crystal; space group; system; method; result; expt.
CaGeI4; C2/m; -; HSE06+D3; calculated band gap 3.0 eV; -
CuGaGeTe4; I-4; -; r2SCAN+rVV10; formation energy -0.2 eV per atom; -
hexagonal Ti2Zr3Si3; P63/mcm, #193; -; PBEsol; volume 17 Å³ per atom; -
MgGaH5; Pnma; -; r2SCAN; formation energy -0.1 eV per atom; -
tetragonal AgBaTeF; P4/nmm, #129; -; r2SCAN+rVV10; "density 6.65 g/cm³; energy above competing phases -57 meV/atom; cohesive energy 4.41 eV/atom"; -
trigonal GaLaTeO6; P-31c, #163; -; a fit to the RPA's screening (on r2SCAN's bands); inverse range of the screening 1.41 Å⁻¹; -
rock-salt BaO; Fm-3m; -; PBEsol; "binding energy of a hydrogen-like donor 1.0 meV; orbital radius of a hydrogen-like donor 63.9 Å; binding energy of a hydrogen-like acceptor 4.7 meV; orbital radius of a hydrogen-like acceptor 12.2 Å; static permittivity that screens a point charge 111.6"; -
monoclinic HgCu2GeSe3S; Cm, #8; -; r2SCAN+rVV10; net magnetic moment 0.0 μB per atom; -
CuIn3Sb2Te2; Cmm2; neutral Te vacancy, Te-rich; r2SCAN+rVV10; formation energy 2.7 eV; -
Sc3O4; Cmmm; -; r2SCAN+rVV10; "density 3.93 g/cm³; cohesive energy 7.02 eV/atom; states at Fermi level 0.222 per eV per atom"; -
orthorhombic Al2MgGeN4; Pmn21, #31; -; r2SCAN; net magnetic moment 0.0 μB per atom; -
tetragonal MnCd4SeS4; I-4, #82; -; HSE06; calculated band gap 1.9 eV; -
orthorhombic BiLa3O7; Cmcm, #63; V_Bi (q = 0) defect, Bi-rich limit; r2SCAN; formation energy 7.9 eV; -
orthorhombic BaSeO4; Pnma, #62; -; r2SCAN; formation energy -1.9 eV per atom; formation enthalpy = -1150 kJ/mol
Fe7Ga; Im-3m; -; r2SCAN; mean energy of a set of vacancies 1.70 eV; -
(11-20)-oriented trigonal Mo3W2Ta4 surface; P-3m1, #164; -; r2SCAN; surface energy 3.0 J/m²; -
Ti6TaRe2; I4/mmm; (001) surface; r2SCAN; surface energy 1.6 J/m²; -
monoclinic Mo2P3O11; C2, #5; -; r2SCAN+U; "density 3.54 g/cm³; energy above competing phases 21 meV/atom"; -
Cu2Ge3O8; C2/m; (100) surface; r2SCAN+U; surface energy 0.7 J/m²; -
orthorhombic GaIn2N3; Cmc21, #36; -; r2SCAN; "shear modulus 72 GPa; Young's modulus 187 GPa"; -
orthorhombic AlLiK2P2; Ibam, #72; -; HSE06; formation energy -0.7 eV per atom; -
monoclinic SnZnCu2SeS3; Cm, #8; -; HSE06; calculated band gap 1.0 eV; -
half-Heusler NiMnSb; F-43m, #216; -; r2SCAN; "shear modulus 56 GPa; Young's modulus 144 GPa"; -
tetragonal Fe8N; I4/mmm, #139; -; r2SCAN; "largest atomic moment 3.02 μB; magnetisation 2.43 T; size of the spin polarisation at Fermi level 39 %"; ordered moment = 2.8 μB (α'', powder, for Fe, 298 K, average over Fe sites, approximate, neutron diffraction), saturation magnetisation = 2.3 T (α'', 4.2 K)